First-principles data

| compound | symmetry | case | functional | remark | volume [Å³ per atom] | experimental value |
|---|---|---|---|---|---|---|
| SnGeSi₄C₄ | Cm | - | GGA-PBEsol | - | 13.0 | - |
| Fe2Co2Al3Si | P4/mmm | +1% uniaxial strain along [001] | GGA-PBEsol | - | 11.2 | - |
| ZrTa2CrC4 | R3m | - | r²SCAN | - | 11.1 | - |
| Co-Pt-Au-Cu compound Co₂Pt₄AuCu | P4mm | biaxially strained by +1.5% in the (110) plane | r²SCAN | - | 14.3 | - |
| Pd-Au-Ag-In compound Pd₂Au₃AgIn₃ | P6̄2m | under 5 GPa pressure | r²SCAN | - | 17.5 | - |
| hafnium titanium germanide HfTi₃Ge₄ | Pmmm | - | LDA | - | 15.9 | - |
| In3Ga2BSb6 | P3m1 | - | rMS-RPBEl | - | 30.8 | - |
| Rh-Fe compound RhFe₇ | Fm3̄m | - | r²SCAN | - | 12.5 | - |
| magnesium indium manganese sulfide Mg₂In₃MnS₈ | R3̄m | under 0.5 GPa pressure | GGA-PBEsol | - | 21.2 | - |
| Ni-Ag-Sn compound Ni₂AgSn | F4̄3m | - | r²SCAN | - | 14.6 | - |
| aluminum gold oxide AlAu₃O₆ | C2/m | +1% uniaxial deformation along [010] | PET-OMAD-S (machine-learned potential) | - | 12.1 | - |
| potassium indium sulfide KInS₂ | C2 | - | PET-MAD-S 1.6 (machine-learned potential) | - | 34.7 | KInS2 (C2/c): volume 27.91 Å³/atom (diffraction) |
| iron palladium silicide Fe₃Pd₄Si | I4/mmm | - | GGA-PBEsol | not the ground state | 13.2 | - |
| Pd₈SbP₂ | C2/m | - | optPBE-vdW | - | 16.0 | - |
| tin lead mercury telluride Sn₂Pb₂HgTe₅ | Cm | - | r²SCAN | - | 33.1 | - |
| In-Sn-Bi compound InSnBi | I4mm | - | GGA-PBEsol | - | 27.6 | - |
| Zn-Y-Cu compound ZnY₂Cu₂ | P4/mbm | - | r²SCAN | - | 20.0 | - |
| Cu2ZnGeTe3Se | Cm | P1 order with 50% unlike pairs | r²SCAN | - | 25.8 | - |
| AlGa₃TeSe₃ | P3m1 | under 2 GPa pressure | PET-OMAD-S+D3(BJ) (machine-learned potential) | - | 23.2 | - |
| Mg-La-Co compound MgLa₂Co₂ | Cmmm | +1.2% uniaxial deformation along [001] | SevenNet-l3i5 (machine-learned potential) | doubtful: it relaxed to a cell whose proportions differ from the given one's by over 8% | 23.7 | - |
| lanthanum yttrium oxide LaYO₃ | R3 | - | SevenNet-l3i5+D3(BJ) (machine-learned potential) | - | 15.9 | - |
| IrGe | C2/m | - | rVV10 | - | 16.9 | IrGe (Pnma): volume 15.37 Å³/atom (diffraction) |
| Zr-Pt compound ZrPt₂ | Immm | - | GGA-PBEsol | - | 17.1 | - |
| Cu-Ni compound Cu₅Ni₃ | Cmmm | - | r²SCAN | - | 11.0 | - |
| silver scandium gallium selenide Ag₃ScGa₂Se₆ | I4̄ | - | r²SCAN | - | 25.8 | - |
| Zr₂BC | Cmcm | - | r²SCAN | - | 13.5 | - |
| Xe | Fm3̄m | - | HSE06+D3 | - | 71.8 | - |
| cesium thallium tantalum chloride CsTlTaCl₆ | P3m1 | biaxially strained by +1.5% in the (0001) plane | r²SCAN | - | 29.8 | - |
| strontium zinc bismuth fluoride SrZnBiF | P4/nmm | biaxially strained by +1.5% in the (001) plane | N12 | - | 22.7 | - |
| VRe₂S₄Te₂ | P3m1 | - | r2SCAN+D3(BJ) | - | 21.1 | - |
| Ta-V-Ir compound TaVIr₁₀ | Imm2 | - | PET-OMat-S (machine-learned potential) | - | 14.6 | - |
| Hf6Co4Cu5Au | Amm2 | -1.6% uniaxial strain along [001] | r²SCAN | - | 15.4 | - |